## Pb2ScNbO6 [P21/c]
r²SCAN results
computed electronic band gap: 2.7 eV
experiment: Pb2ScNbO6 (alloy, Pm-3m): band gap = 3.2 eV (optical absorption edge)

## MnPd5Ag2 [I4/mmm]
r²SCAN results
average partial charge on manganese by Bader partitioning: 0.99 e
average partial charge on palladium by Bader partitioning: -0.24 e
average partial charge on silver by Bader partitioning: 0.11 e

## BaYAlTe4 [P21/m]
r²SCAN+rVV10 shifted to the HSE06 gap results
computed blueshift of the absorption onset from the bandgap: 0.96 eV
threshold energy for direct absorption of 10 per micrometer: 2.88 eV
optical absorption coefficient for vertical transitions at a wavelength of 589 nm: 0.24 per μm
ideal PCE at 0.5 μm absorber thickness (direct transitions only): 10.1 %

## Ni2GaP [P21/c]
r²SCAN results
minimum nickel–phosphorus bond distance d_min: 2.21 Å
minimum nickel–gallium bond distance d_min: 2.37 Å

## KInPuCl5 [P-1]
r²SCAN+U results
Pu 5f orbital occupancy per atom: 5.2
occupied Pu 5f band center relative to the valence band maximum: -0.61 eV
Cl 3p orbital occupancy per atom: 5.5
occupied Cl 3p band center relative to the valence band maximum: -2.77 eV

## AcBiSnO6 [P-31c]
r²SCAN shifted to the HSE06 gap results
RI (long-wavelength limit): 1.96
optical permittivity ε_opt: 3.85
index of refraction at 589 nm: 2.01
long-wavelength birefringence: 0.046
birefringence Δn at 589 nm: 0.050
Abbe number: 24

## Zr2GaC [R3m]
r²SCAN results
remark: metallic, and in good metals electrons carry most of the heat
carrier thermal conductivity LσT at 300 K calculated with PBEsol: 26 W/(m K)
Pugh ratio (K/G): 1.50
longitudinal sound velocity: 6.23 km/s
shear-wave speed cs: 3.70 km/s
average sound velocity: 4.10 km/s
T_Debye: 474 K
minimum lattice thermal conductivity κ_min: 1.1 W/(m K)

## Cu4Zn5Ga [C2/m]
r²SCAN results
colour parameter L*: 88
redness (a*): 0.00
b* value: 7
C* value in CIELAB color space: 7

## Pd5GeAs [P4/mmm]
r²SCAN results
average partial charge on palladium by Bader partitioning: -0.12 e
average partial charge on germanium by Bader partitioning: 0.43 e
average partial charge on arsenic by Bader partitioning: 0.16 e

## La2NiAu3Sn4 [P-4m2]
r²SCAN results
density of states at the Fermi level with spin-orbit coupling: 0.50 per eV per atom

## Sr2Pd3Ge2 [C2/m]
r²SCAN results
rigidity modulus: 27.0 GPa
E: 71.2 GPa
Poisson's ratio ν: 0.32
crystal density: 6.93 g/cm3
bulk modulus (K): 64.5 GPa
universal elastic anisotropy (AU): 1.0

## W2AlGe3 [P4mm]
r²SCAN results
W 5d orbital occupancy per atom: 5.3
occupied W 5d band center relative to the Fermi level: -2.48 eV
Al 3p orbital occupancy per atom: 2.1
occupied Al 3p band center relative to the Fermi level: -4.44 eV
Ge 4s orbital occupancy per atom: 1.3
occupied Ge 4s band center relative to the Fermi level: -8.83 eV

## NiInGaF6 [P312]
r²SCAN+U results
elastic modulus c11: 85.6 GPa
elastic modulus c12: 45.0 GPa
elastic modulus c13: 27.4 GPa
elastic modulus c33: 47.1 GPa
elastic modulus c44: 10.4 GPa
elastic modulus c15: 3.6 GPa

## Rh2AuZn3 [P4/mmm]
r²SCAN results
worst-axis resistivity scaling figure of merit ρ0 × λ: 19.9 ×10⁻¹⁶ Ω m²

## SrMgGe2 [Pnma]
r²SCAN results
ε2 at 3 eV excluding the intraband (Drude) term: 19
ε2 at 5 eV excluding the intraband (Drude) term: 6.9

## Na3H5Se4O16 [P-1]
r²SCAN results
energy spacing of the two uppermost valence bands: 0.00 eV

## HfMoSn4 [I4/mcm]
r²SCAN results
cell volume per atom: 23 Å³ per atom

## Sc2NiRh [P4/mmm]
r²SCAN results
worst-axis resistivity scaling figure of merit ρ0 × λ: 12.8 ×10⁻¹⁶ Ω m²

## HfTiPd6 [P4/mmm]
r²SCAN results
average Bader volume of Hf: 12.3 Å3
average Bader volume of Ti: 9.8 Å3
average Bader volume of Pd: 16.7 Å3

## In6GaBi2 [C2/m]
r²SCAN+rVV10 results
DOS(EF): 0.44 per eV per atom

## Nb2Pd3Pt4 [C2/m]
r²SCAN results
bare Drude plasma energy: 3.46 eV
lowest bare plasma energy over all polarisations: 2.89 eV
solar energy absorption of an opaque layer: 40 %
visible transmittance T_vis at a film thickness of 10 nm: 14 %
hyperbolic bandwidth: 0.00 eV
average interband ε₂ between 800 and 2500 nm: 41

## Yb2P2O7 [C2/m]
r²SCAN results
Yb 5d orbital occupancy per atom: 0.8
occupied Yb 5d band center relative to the valence band maximum: -8.38 eV
Yb 4f orbital occupancy per atom: 13.9
occupied Yb 4f band center relative to the valence band maximum: -0.10 eV
P 3p orbital occupancy per atom: 0.9
occupied P 3p band center relative to the valence band maximum: -10.23 eV

## RbScCr2O8 [P-3m1]
r²SCAN results
elastic modulus c11: 92.9 GPa
elastic modulus c12: 38.5 GPa
elastic modulus c13: 14.5 GPa
elastic modulus c33: 33.1 GPa
elastic modulus c44: 17.2 GPa
elastic modulus c14: 4.4 GPa

## Ge3As2P [C2/m]
r²SCAN+rVV10 results
elastic modulus c11: 41.9 GPa
elastic modulus c12: 31.4 GPa
elastic modulus c13: 17.7 GPa
elastic modulus c22: 144 GPa
elastic modulus c23: 13.8 GPa
elastic modulus c33: 100 GPa

## C18H26CuN4O4 [P-1]
HSE06 results
computed Eg (direct): 3.72 eV

## RbHf2Br9 [P2/c]
r²SCAN+rVV10 results
energy above the hull (EAH): 3 meV per atom
atomization energy per atom: 3.97 eV/atom
crystal density: 4.97 g/cm3
formation energy with SOC: -1.673 eV/atom

## Ta2Nb3Mo2 [C2/m]
r²SCAN results
bulk elastic modulus: 207 GPa

## Zr3Au4Sn4 [I-42m]
r²SCAN results
minimum zirconium–gold bond distance d_min: 2.73 Å
minimum gold–tin bond distance d_min: 2.75 Å

## CuCo5Se8 [F-43m]
r²SCAN with spin–orbit coupling results
spin magnetisation: 0.10 T

## PtGaSi [F-43m]
r²SCAN results
ε2 at 3 eV excluding the intraband (Drude) term: 9.7
ε2 at 5 eV excluding the intraband (Drude) term: 7.3

## HfMoAl6 [P4/mmm]
r²SCAN results
DOS(EF): 0.30 per eV per atom

## BiIrCl6 [C2]
r²SCAN+rVV10 shifted to the HSE06 gap results
RI (long-wavelength limit): 2.08
optical permittivity ε_opt: 4.33
index of refraction at 589 nm: 2.16
long-wavelength birefringence: 0.098
birefringence Δn at 589 nm: 0.112
Abbe number: 18